Mg2ZnN2 in I4/mmm by PET-OMat-S (machine-learned potential) → polycrystalline shear modulus in the Voigt-Reuss-Hill approximation 59.46 GPa, Young's modulus E in the Hill approximation 150.6 GPa, stiffness matrix element C11 238.6 GPa, stiffness matrix element C12 -0.15 GPa, stiffness matrix element C13 45.86 GPa, stiffness matrix element C33 334.8 GPa
GaGdO3 in C2/m by SevenNet-l3i5 (machine-learned potential) → polycrystalline shear modulus in the Voigt-Reuss-Hill approximation 45.30 GPa, Young's modulus E in the Hill approximation 121.9 GPa
fcc Rh by SevenNet-0 (machine-learned potential) → polycrystalline shear modulus in the Voigt-Reuss-Hill approximation 62.71 GPa, Young's modulus E in the Hill approximation 173.8 GPa, stiffness matrix element C11 300.7 GPa, stiffness matrix element C12 228.9 GPa, stiffness matrix element C44 91.04 GPa, Poisson's ratio (Hill) 0.386; vs experiment: shear modulus 150 GPa (fcc), Young's modulus 386.4 GPa (fcc), C11 413 GPa (single crystal), C12 194 GPa (fcc, 300 K), C44 184.1 GPa (single crystal, 300 K), Poisson's ratio 0.26 (fcc, 298 K, annealed)
Cu2AgCo2 in R-3m by EAM (force field) → polycrystalline shear modulus in the Voigt-Reuss-Hill approximation 36.46 GPa, Young's modulus E in the Hill approximation 99.97 GPa, stiffness matrix element C11 189.2 GPa, stiffness matrix element C12 100.7 GPa, stiffness matrix element C13 86.49 GPa, stiffness matrix element C33 237.6 GPa